Task: estimate the GFN1-xTB (tight binding) result for In2PAs (R-3m).
Answer: bulk modulus B 96 GPa

Task: estimate the MACE-MPA-0 (machine-learned potential) result for Al<sub>2</sub>CS (R3m, No. 160).
Answer: bulk modulus B 100 GPa

Task: estimate the PET-MAD-S 1.6 (machine-learned potential) result for PbGe3Si2N8 (C2).
Answer: bulk modulus B 202 GPa

Q: What does GFN1-xTB (tight binding) give for SnGe (F-43m)?
A: The bulk modulus B is 65 GPa.

Q: What does PET-MAD-S 1.6 (machine-learned potential) give for Al<sub>3</sub>P<sub>2</sub>As (P3m1, No. 156)?
A: The bulk modulus B is 75 GPa.

Task: estimate the MACE-MPA-0 (machine-learned potential) result for IrCoNiAl3 (P3m1).
Answer: bulk modulus B 194 GPa

Q: What does GGA-PBEsol give for Tl<sub>2</sub>IBr (P4/mmm, No. 123)?
A: The bulk modulus B is 19 GPa.

Task: estimate the GGA-PBEsol result for NbRh3 (Pm-3m).
Answer: bulk modulus B 284 GPa

Task: estimate the GGA-PBEsol result for Mg<sub>3</sub>SeTe<sub>2</sub> (I-4m2, No. 119).
Answer: bulk modulus B 39 GPa

Q: What does PET-OMAD-S (machine-learned potential) give for Cd<sub>4</sub>TeSe<sub>3</sub> (P-43m, No. 215) (at the lattice parameters of Hg<sub>4</sub>TeSe<sub>3</sub>)?
A: The bulk modulus B is 44 GPa.

Q: What does rigid-ion Morse (force field) give for MnZnTi2O6 (R3, rhombohedral)?
A: The bulk modulus B is 152 GPa.

Measurements on NbP (I41md) find a bulk modulus of 207 GPa (synchrotron XRD in a diamond anvil cell).
Task: estimate the PET-OMat-S (machine-learned potential) result for NbP (niobium phosphide) (I4<sub>1</sub>md, No. 109).
Answer: bulk modulus B 181 GPa

Task: estimate the GGA-PBE result for ScBi<sub>2</sub>AlO<sub>6</sub> (R3, No. 146).
Answer: bulk modulus B 140 GPa

Q: What does GGA-PBE give for MgZnO<sub>2</sub> (I-42d, No. 122)?
A: The bulk modulus B is 122 GPa.

Q: What does MACE-MPA-0 (machine-learned potential) give for MgCdZnO<sub>3</sub> (Cm, No. 8)?
A: The bulk modulus B is 103 GPa.

In the lab, SnO2 (Pbcn) shows a bulk modulus of 208 GPa (powder, X-ray diffraction in a diamond anvil cell).
Task: estimate the r2SCAN meta-GGA result for columbite-type tin dioxide.
Answer: bulk modulus B 200 GPa